When Au₂O₈Pb₅ [I4/mmm] is calculated with LDA, the theoretical band gap is 0.00 eV.

We ran SCAN on Ag₄CaPd [F4̄3m] (-1% biaxial strain in the (111) plane) and found that its theoretical band gap is 0.00 eV.

When La₄S₂SeSi [P2/m] is calculated with AM05, the theoretical band gap is 0.00 eV.

When AgNi₄ [Immm] is calculated with PBEsol+DMFT, the theoretical band gap is 0.00 eV.

We ran DD-RSH-CAM on cubic zinc telluride (+1.5% shear strain between [001] and [110]) and found that its theoretical band gap is 2.36 eV. As measured, unstrained ZnTe (F-43m) has a band gap of 2.26 eV.

When CrF₆ (chromium hexafluoride) [R3̄] (at 2 GPa) is calculated with DD-RSH-CAM, the theoretical band gap is 5.24 eV.

We ran DD-RSH-CAM on Ca2SiGeO6 [Fm-3m] and found that its theoretical band gap is 5.88 eV.

We ran LDA on ordered Rb₀.₅Na₀.₅AgSe [P3̄m1] and found that its theoretical band gap is 0.00 eV.

We ran HSE06 on HfCu4Pt [F-43m] and found that its theoretical band gap is 0.00 eV.

We ran rev-vdW-DF2 on S₂Se₂TeZr [P1̄] and found that its theoretical band gap is 0.70 eV.

We ran r2SCAN on NiAs-type IrSn [P63/mmc] (+1% biaxial strain in the (11-20) plane) and found that its theoretical band gap is 0.00 eV.

When C₃FLa₂LiO₉ [P6̄m2] is calculated with r2SCAN, the theoretical band gap is 4.31 eV.

When As₂LaLi₃ [P3̄m1] is calculated with LDA (VWN), the theoretical band gap is 0.47 eV.

When BaCuGeSn₂ [I4mm] is calculated with PBEsol, the theoretical band gap is 0.00 eV.

When ordered LiMg₀.₅Zn₀.₅H₃ [R3] is calculated with GW (G0W0@PBE), the theoretical band gap is 3.98 eV.

When β-strontium cyanamide [R3̄m] (+3.6% shear strain between [11-20] and [0001]) is calculated with HSE06, the theoretical band gap is 4.38 eV.

We ran HSE03 on NiPtAs4 [P21/c] and found that its theoretical band gap is 0.00 eV.

We ran HSE12 on ordered Hf₀.₅Ti₀.₅GeO₄ [Imm2] and found that its theoretical band gap is 3.97 eV.

We ran LDA on CdPb₄STe₄ [R3̄m] (-0.8% biaxial strain in the (0001) plane) and found that its theoretical band gap is 0.28 eV.

When BiK₂S₄Y [P2/m] (+0.75% uniaxial strain along [100]) is calculated with HSE06, the theoretical band gap is 2.84 eV.

When CaLa₂O₆Sn [R3] is calculated with HSE06, the theoretical band gap is 5.46 eV.

We ran LAK on rock salt zirconium nitride (-2.4% biaxial strain in the (111) plane, other dimensions held) and found that its theoretical band gap is 0.00 eV. Measurements on unstrained ZrN (NaCl type, Fm-3m) find a band gap of 0 eV (a metal, no gap).

When BaCu₃O₅Sr [Amm2] is calculated with r2SCAN, the theoretical band gap is 0.00 eV.

When As₂GaN₂Sb₃ [Cmm2] is calculated with HSE06, the theoretical band gap is 0.00 eV.